First-principles data

PBEsol0 gives SrOs2O6 (P-31m, No. 162) an atomic volume of 13 A^3/atom.
GGA-PBEsol gives chalcopyrite silver aluminum selenide an atomic volume of 24 A^3/atom. When it is measured, the volume is 23.83 Å³/atom (diffraction).
r²SCAN predicts that CsTlTe (P3m1, No. 156) has an atomic volume of 46 A^3/atom.
MS-PBEl gives Na2AcYS4 (P2/m, No. 10) (pressure: 4.5 GPa) an atomic volume of 23 A^3/atom.
WC predicts that MgAgCu2 (P4/mmm, No. 123) has an atomic volume of 14 A^3/atom.
GGA-PBEsol predicts that L10 IrMn (uniaxially strained by +0.75% along [001]) has an atomic volume of 13 A^3/atom. Experiment gives unstrained IrMn (P4/mmm) a volume of 13.53 Å³/atom (diffraction).
LDA predicts that Be2Mg2Se3Te (R3m, No. 160) (uniaxially strained by -2% along [1-100]) has an atomic volume of 22 A^3/atom.
r²SCAN predicts that In2Te5 (I4/m) (-3% biaxial strain in the (001) plane) has an atomic volume of 34 A^3/atom. Experimentally, unstrained In2Te5 (C2/c) has a volume of 35.19 Å³/atom (diffraction).